First-principles data

L10 AuAg, uniaxially strained by +1.5% along [100] by PBE -> volume per atom 17.9 Å³/atom
monoclinic Co₂Ni₂SiGe₃ [Pm, No. 6] by LDA -> volume per atom 12.2 Å³/atom
monoclinic CoNiSi₄ [C2/m, No. 12], ε_biax = -0.8% in the (001) plane by PBEsol -> volume per atom 12.5 Å³/atom
monoclinic MgHgZnTe₃ [Cm, No. 8] by SevenNet-0 (machine-learned potential) -> volume per atom 33.5 Å³/atom
tetragonal Ga₃As₂Sb [I4̄m2, No. 119] by PET-OMAD-S (machine-learned potential) -> volume per atom 24.6 Å³/atom
YSc2In2N5 [R-3m], R-3m order with 25% unlike pairs by PBEsol -> volume per atom 12.3 Å³/atom
cubic Co₃CdN [Pm3̄m, No. 221], ↑↓↑↓ spin stacking of (111) planes by PBEsol -> volume per atom 10.7 Å³/atom [measured: Co3CdN (Pm-3m): volume 11.34 Å³/atom (diffraction)]
monoclinic Au₃CuSn₄ [P2/m, No. 10], ε_biax = -0.8% in the (010) plane by r2SCAN -> volume per atom 21.8 Å³/atom
Mo2SSe3 [P3m1] by rev-vdW-DF2 -> volume per atom 20.3 Å³/atom
NbCl5 [I4/m] by r²SCAN+D3(BJ) -> volume per atom 26.2 Å³/atom [measured: NbCl5 (C2/m): volume 26.79 Å³/atom (diffraction)]
rhombohedral InGaO₃ [R3c, No. 161], ε_biax = -1% in the (101̄0) plane by MACE-MPA-0 (machine-learned potential) -> volume per atom 11.3 Å³/atom [measured: unstrained InGaO3 (P63/mmc): volume 11.42 Å³/atom (diffraction)]
ZnSiN2 [R3m] by PBE -> volume per atom 10.8 Å³/atom
monoclinic Cr₃Mn₃P₂ [C2, No. 5] by PBE -> volume per atom 11.2 Å³/atom
rhombohedral GdCu₃S₃ [R3̄, No. 148] by PBE+U -> volume per atom 18.1 Å³/atom
rhombohedral ordered Mg₀.₆₂₅Zn₀.₃₇₅Se [R3m, No. 160] by PBEsol -> volume per atom 19.5 Å³/atom
hexagonal ordered Hf₀.₅Zr₀.₅N [P6̄m2, No. 187] by LDA -> volume per atom 11.4 Å³/atom
monoclinic In₂S₃ (indium sulfide) [Cc, No. 9] by MACE-MPA-0+D3(BJ) (machine-learned potential) -> volume per atom 25.0 Å³/atom [measured: In2S3 (R-3c): volume 21.83 Å³/atom (diffraction)]
cubic NbN (niobium nitride) [Fm3̄m, No. 225] by PBE -> volume per atom 10.8 Å³/atom [measured: volume 10.50 Å³/atom (diffraction)]
rhombohedral InGaMgO₄ [R3m, No. 160] by MACE-MPA-0 (machine-learned potential) -> volume per atom 12.1 Å³/atom
tetragonal LiAgPbN₂ [P4̄m2, No. 115] by PBE -> volume per atom 15.6 Å³/atom
monoclinic Cu₂InGaO₄ [C2/m, No. 12], uniaxially strained by +1% along [001] by r2SCAN -> volume per atom 12.3 Å³/atom
tetragonal GeBiSbS₄ [I4̄m2, No. 119] by PET-OMat-S (machine-learned potential) -> volume per atom 24.2 Å³/atom
monoclinic GaAlO₃ [Cm, No. 8], ε_biax = -0.75% in the (100) plane by PET-OMat-S+D3(BJ) (machine-learned potential) -> volume per atom 10.0 Å³/atom
monoclinic Pd₃Co₅Si₈ [Cm, No. 8], uniaxially strained by +1% along [100] by MACE-MPA-0 (machine-learned potential) -> volume per atom 12.8 Å³/atom